Computed values

Calculations on CaZrN2 in R-3m with hybrid DFT (HSE06) yield a theoretical minimum direct band gap of 2.13 eV.

Calculations on cubic NbO in No. 221 with DFT (r2SCAN) yield a net magnetic moment μ of 0.00 μB per atom.

With DFT (r2SCAN), we obtain for trigonal CrTi<sub>4</sub>Ge<sub>3</sub> in No. 162 a largest atom-resolved magnetic moment of 1.75 μ_B, a μ_0M_s of 0.07 T, a modulus of the electron spin polarization P(E<sub>F</sub>) of 37 % and an energy gain of the FM state over the most stable alternative spin configuration of 38 meV per magnetic atom.

Calculations on a (061) slab of orthorhombic Al<sub>2</sub>CoFe<sub>2</sub>B<sub>2</sub> in No. 65 with DFT (r2SCAN) yield a surface energy per unit area of 2.11 J/m².

With hybrid DFT (HSE06), we obtain for wolframite-type TaScO<sub>4</sub> a theoretical VBM–CBM gap of 5.81 eV.

Calculations on AgCuS in Pnma with HSE06+D3 yield a theoretical VBM–CBM gap of 1.46 eV. When AgCuS (room-temperature orthorhombic (beta), Cmc21) is measured, the band gap is 0.9 eV (optical diffuse reflectance).

Calculations on orthorhombic Al<sub>2</sub>Ni<sub>5</sub> in No. 66 with DFT (r2SCAN) yield a cell volume per atom of 11.5 Å^3/atom.

With r²SCAN+rVV10, we obtain for SiAsSe in C2/m a formation energy from the elements of -0.26 eV per atom.

Calculations on SrCaP2 in P-62m with the RPA on formation and cohesion (on r²SCAN's orbitals) yield a RPA cohesive energy of 3.66 eV per atom and an energy of formation from the elements within the RPA of -1.22 eV per atom.

With r²SCAN+U, we obtain for Li4Mn3O8 in R-3m (remark: the magnetic order is undecided) a net magnetic moment μ of 0.60 μB per atom.

Calculations on monoclinic Ag<sub>3</sub>F<sub>8</sub> in No. 14 with r²SCAN+DMFT at 600 K, paramagnetic yield a largest DMFT instantaneous on-site magnetic moment (z component) of 0.95 μ_B, a largest long-lived local moment of the paramagnet along a single axis from dynamical mean-field theory of 0.87 μ_B and a DMFT band gap in the paramagnetic phase of 1.9 eV.

Calculations on Nb3SiC in Cmcm with PBEsol+DMFT at 600 K with a fixed double counting, paramagnetic yield a gap in the paramagnetic DMFT spectral function of 0.0 eV, a DMFT mass enhancement 1/Z of 1.08, a coefficient of the T-linear electronic heat capacity per formula unit in DMFT of 6.9 mJ/(mol K²), a largest DMFT instantaneous on-site magnetic moment (z component) of 1.71 μ_B and a largest long-lived local moment of the paramagnet along a single axis from dynamical mean-field theory of 0.10 μ_B.

With DFT (r2SCAN), we obtain for CrFeP in Pnma a cell volume per atom of 11.4 Å^3/atom. As measured, it has a volume of 11.55 Å³/atom (diffraction).

With DFT (r2SCAN), we obtain for monoclinic MnBa<sub>2</sub>O<sub>3</sub> in No. 15 a cell volume per atom of 17.4 Å^3/atom. As measured, MnBa2O3 (Cc) has a volume of 17.88 Å³/atom (diffraction).

With DFT (r2SCAN), we obtain for hexagonal Ca<sub>2</sub>NI in No. 194 a formation energy from the elements of -1.38 eV per atom.

With hybrid DFT (HSE06), we obtain for cubic PaCsO<sub>3</sub> in No. 221 a theoretical minimum direct band gap of 4.95 eV, a crystallographic density D<sub>x</sub> of 7.97 g/cc and a decomposition energy ΔE<sub>d</sub> (compound minus competing phases) of 35 meV atom⁻¹.

Calculations on Ti3AlN in Pm-3m with DFT (r2SCAN) yield a net magnetic moment μ of 0.00 μB per atom.

Calculations on monoclinic KC<sub>3</sub>O<sub>5</sub>N<sub>4</sub>H in No. 14 with DFT (r2SCAN) yield a net magnetic moment μ of 0.00 μB per atom.

With DFT (r2SCAN), we obtain for rock-salt SnSe a formation energy from the elements of -0.41 eV per atom. In experiments on SnSe (Pnma), the formation enthalpy is -21.5 kcal/mol (298 K).

With r²SCAN+U+rVV10, we obtain for triclinic Mn<sub>2</sub>CuSr<sub>4</sub>O<sub>9</sub> in No. 1 a formation energy from the elements of -2.53 eV per atom.

With DFT (r2SCAN), we obtain for orthorhombic CoLa<sub>2</sub>O<sub>4</sub> in No. 64 a cell volume per atom of 13.8 Å^3/atom. As measured, it has a volume of 13.50 Å³/atom (diffraction).

With spin-polarised G0W0@HSE06 (with PBEsol+U's spin-orbit coupling added), we obtain for rock-salt MnO a conduction-band-edge exchange splitting ΔE<sub>ex</sub> (G₀W₀/HSE06 + SOC) of 0.00 eV, a SOC-corrected G₀W₀ bandgap (HSE06 starting point) of 3.71 eV and a separation between the CBM and the lowest empty d state in spin-orbit-corrected one-shot GW starting from HSE06 of 2.02 eV.

Calculations on Co2ZnGe in Fm-3m with DFT (r2SCAN) yield a crystallographic density D<sub>x</sub> of 9.22 g/cc, a decomposition energy ΔE<sub>d</sub> (compound minus competing phases) of 50 meV atom⁻¹, a cohesive energy of 3.73 eV per atom and a D(E<sub>F</sub>) of 0.34 per eV per atom.

With DFT (r2SCAN), we obtain for the (010) surface of Mg2CdSe3 in Cc a surface energy per unit area of 0.46 J/m².

With DFT (r2SCAN), we obtain for brizziite (NaSbO<sub>3</sub>) an incompressibility of 85 GPa.

Calculations on β-BiCsS<sub>2</sub> with r²SCAN+rVV10 yield a cell volume per atom of 33.2 Å^3/atom.

With r²SCAN+rVV10, we obtain for rhombohedral Sn<sub>3</sub>BaS<sub>4</sub> in No. 166 a formation energy from the elements of -0.89 eV per atom.

With DFT (r2SCAN), we obtain for NiPdSi in P4/nmm a net magnetic moment μ of 0.00 μB per atom.

Calculations on tetragonal GaAg<sub>2</sub>BSe<sub>4</sub> in No. 82 with DFT (r2SCAN) yield a shear modulus G of 15 GPa and a Young's modulus of 43 GPa.

Calculations on half-Heusler AlLiSi with DFT (r2SCAN) yield a net magnetic moment μ of 0.00 μB per atom.

Calculations on monoclinic V<sub>2</sub>FeS<sub>4</sub> in No. 12 with DFT (r2SCAN) yield a crystallographic density D<sub>x</sub> of 4.08 g/cc, a decomposition energy ΔE<sub>d</sub> (compound minus competing phases) of 26 meV atom⁻¹, a cohesive energy of 4.72 eV per atom and a D(E<sub>F</sub>) of 0.12 per eV per atom.

Calculations on Co2Si in Pnma with PBEsol+DMFT at 600 K with a fixed double counting, paramagnetic yield a gap in the paramagnetic DMFT spectral function of 0.0 eV, a DMFT mass enhancement 1/Z of 1.58, a coefficient of the T-linear electronic heat capacity per formula unit in DMFT of 14.4 mJ/(mol K²), a largest DMFT instantaneous on-site magnetic moment (z component) of 1.41 μ_B and a largest long-lived local moment of the paramagnet along a single axis from dynamical mean-field theory of 0.29 μ_B. Experimentally, Co2Si (Pnma) has a band gap of 0 eV (metallic, no gap).